Computed values

r2SCANh gives lutetium titanium tantalum oxide (LuTiTaO6) (space group P21/c, #14) a computed minimum vertical gap between the valence and conduction bands of 4.86 eV, a computed band gap with SOC of 4.84 eV, a volumetric mass density of 8.08 g/cc and a decomposition energy ΔE_d (compound minus competing phases) of -3 meV per atom. HSE06 hybrid DFT gives calcium gadolinium telluride (CaGd2Te4) (space group P2/m, #10) a computed minimum vertical gap between the valence and conduction bands of 1.22 eV and a computed band gap with SOC of 0.95 eV. HSE06 hybrid DFT gives Zn2SiS4 (space group I-42m, #121) a computed minimum vertical gap between the valence and conduction bands of 4.38 eV. HSE06 hybrid DFT predicts that monoclinic SrNb2O6 has a computed minimum vertical gap between the valence and conduction bands of 4.61 eV, a volumetric mass density of 5.16 g/cc and a decomposition energy ΔE_d (compound minus competing phases) of -33 meV per atom. In the lab, it shows a band gap of 4.18 eV (powder, UV-vis diffuse reflectance absorption edge) and a density of 5.11 g/cm³ (monoclinic, 298 K). HSE06 hybrid DFT gives perovskite GdMnO3 a computed minimum vertical gap between the valence and conduction bands of 1.80 eV. HSE06 hybrid DFT predicts that AlSnF5 (space group Immm) has a computed minimum vertical gap between the valence and conduction bands of 5.40 eV. r2SCAN+U predicts that magnesium nickel oxide (Mg2Ni3O5) (space group Immm, #71) has a computed minimum vertical gap between the valence and conduction bands of 3.78 eV. HSE06 hybrid DFT predicts that Sr3MgGeN4 (space group Pnna, #52) has a computed minimum vertical gap between the valence and conduction bands of 2.61 eV, a volumetric mass density of 4.70 g/cc and a decomposition energy ΔE_d (compound minus competing phases) of -20 meV per atom.